Simulation summary

MoRuIrO6 (P-3m1), P-3m1 order with 0% unlike pairs / HSE / largest on-site spin moment 1.815 μB
SrV2MoO8 (C2/m), -0.75% biaxial strain in the (010) plane / GGA-PBEsol / largest on-site spin moment 0.974 μB / strain-induced change in total energy 0.659 meV atom⁻¹ / direction-averaged in-plane stress σip (positive for tension) -0.757 GPa
VGaF3 (Pm-3m) / MS1 / largest on-site spin moment 2.665 μB
Mg2MnTeO6 (P1), spins 120° spiral / HSE / largest on-site spin moment 4.551 μB / ΔE vs. the calculation with initially parallel spins -6.400 meV per Mn atom
Ba6Ni5O15 (R32) / GGA-PBEsol / largest on-site spin moment 1.510 μB
alpha-iron(III) oxide (R-3c), +3.38% shear strain between [11-20] and [0001] / HSE / largest on-site spin moment 4.263 μB; vs experimental value: unstrained Fe2O3 (α, corundum, R-3c): ordered moment 5 μB (for Fe, approximate, neutron diffraction)
CsMnI3 (cesium manganese iodide) (Pm-3m) / PBEsol+U / largest on-site spin moment 4.593 μB; vs experimental value: CsMnI3 (phase not stated): ordered moment 3.7 μB (for Mn, at 0 K, neutron diffraction)
SrRuTeO6 (P312) / r2SCAN0 / largest on-site spin moment 1.631 μB
α-oxygen (O) / r2SCAN+D3(BJ) / largest on-site spin moment 0.659 μB
Sr2MnWO6 (P21/c), +0.8% biaxial strain in the (100) plane / HSE (remark: not the ground state) / largest on-site spin moment 4.418 μB / strain-induced change in total energy 1.226 meV atom⁻¹ / direction-averaged in-plane stress σip (positive for tension) 1.897 GPa; vs experimental value: unstrained Sr2MnWO6 (P21/c): ordered moment 4.54 μB (for Mn, 2.4 K, neutron powder diffraction)
Sr2UCu2S5 (C2/m), +1% uniaxial strain along [001] / DFT-LDA / largest on-site spin moment 1.720 μB
melilite-type Sr2MnGe2OS6, spins ferromagnetic / AM05 / largest on-site spin moment 4.456 μB
MnGeO2 (Cmc2_1), +2% biaxial strain in the (010) plane, other dimensions held / rev-vdW-DF2 / largest on-site spin moment 4.138 μB / strain-induced change in total energy 3.156 meV atom⁻¹ / direction-averaged in-plane stress σip (positive for tension) 2.092 GPa
CaRuO4 (I4_1/amd) / DFT-LDA / largest on-site spin moment 0.946 μB
CrAsSe4 (C2/m), spins up-up-down / HSE / largest on-site spin moment 2.953 μB
Ni2BiSbO8 (Imm2) / HSE / largest on-site spin moment 1.059 μB
BaSrMnZn2As2O2 (I4mm), +1% biaxial strain in the (001) plane / HSE / largest on-site spin moment 4.470 μB
FeAg2CuO4 (P2/m), +6.75% shear strain between [010] and [001] / HSE (remark: doubtful) / largest on-site spin moment 2.000 μB
RbMgCrCl6 (P312), spins alternating (10-11) planes / HSE / largest on-site spin moment 2.959 μB
Mg2MnWO6 (P2_1/c), spins ferromagnetic / r²SCAN / largest on-site spin moment 4.427 μB
Sc3FeO6 (Cmc21) / HSE (remark: not the ground state) / largest on-site spin moment 4.057 μB / median energy of optical excitations 9.509 eV
CoNi3Al2 (Pmmm), spins 120° spiral / DFT-LDA / largest on-site spin moment 1.238 μB / relative energy vs. the run started with all spins parallel -1.208 meV per Co atom
Ba3MnSb2O6 (P-3m1), at 9 GPa / HSE / largest on-site spin moment 4.408 μB
C4H8CuN2O4 (P21/c) / MVS / largest on-site spin moment 0.604 μB